Simulation summary

When Ba2Pt2Ge (Fdd2) is calculated with GGA-PBE, the atomic volume is 26.5 A^3/atom.

When Ba2ScAlTe5 (Cmc2_1) is calculated with r2SCAN+rVV10, the atomic volume is 34.3 A^3/atom.

We ran r2SCAN+U on V5OF8 (Immm) and found that its atomic volume is 12.5 A^3/atom.

We ran r²SCAN on WMoReB6 (P3m1) and found that its atomic volume is 9.1 A^3/atom.

We ran r2SCAN+U on Sr2CoRuO6 (C2/m) and found that its atomic volume is 12.0 A^3/atom.

As measured, Al2Se3 (Cc) has a volume of 24.63 Å³/atom (diffraction). When Al2Se3 (Cc) is calculated with r2SCANh, the atomic volume is 25.2 A^3/atom.

We ran GGA-PBE on Ta2WOs (F-43m) and found that its atomic volume is 16.5 A^3/atom.

When KCrS2 (R-3m) is measured, the volume is 19.99 Å³/atom (diffraction). We ran r2SCAN+rVV10 on KCrS2 (R-3m) and found that its atomic volume is 20.1 A^3/atom.

When FeSbO4 (P21212) is calculated with r2SCAN+U, the atomic volume is 10.9 A^3/atom.

We ran r2SCANh on Mg3ZnS4 (Cmmm) and found that its atomic volume is 17.2 A^3/atom.

We ran r²SCAN on LaPtGa (P2_13) and found that its atomic volume is 24.0 A^3/atom.

We ran r2SCAN+rVV10 on NaU2Cl6 (P-3) and found that its atomic volume is 23.7 A^3/atom.

When Re2IrGa (P-3m1) (no spin) is calculated with r²SCAN, the atomic volume is 14.7 A^3/atom.

We ran r2SCAN+rVV10 on Pb5S4Br2 (C2/m) and found that its atomic volume is 29.4 A^3/atom.

When Lu2O3 (I213) is measured, the volume is 13.94 Å³/atom (diffraction). When Lu2O3 (R-3c) is calculated with r²SCAN, the atomic volume is 13.6 A^3/atom.

When NaSnF3 (P6_3mc) is calculated with r²SCAN, the atomic volume is 17.7 A^3/atom.

When WBe2 (P6/mmm) is calculated with GGA-PBE, the atomic volume is 10.3 A^3/atom.

We ran r2SCAN+rVV10 on Sr2YRuO6 (P2_1/c) and found that its atomic volume is 13.6 A^3/atom.

We ran r²SCAN on Mn6PdAu2 (I4/mmm) and found that its atomic volume is 15.5 A^3/atom.

We ran r²SCAN on CuBS2 (C222) and found that its atomic volume is 14.1 A^3/atom.

We ran r²SCAN on NaTi3TeS4 (P2_1/m) and found that its atomic volume is 20.3 A^3/atom.

We ran r²SCAN on Na2Li3B5O10 (P2_1/c) and found that its atomic volume is 9.7 A^3/atom.

When Co5Ru3P4 (Pm) is calculated with r2SCAN+rVV10, the atomic volume is 11.3 A^3/atom.

We ran r2SCAN+U on Co2MnF6 (Cm) and found that its atomic volume is 12.4 A^3/atom.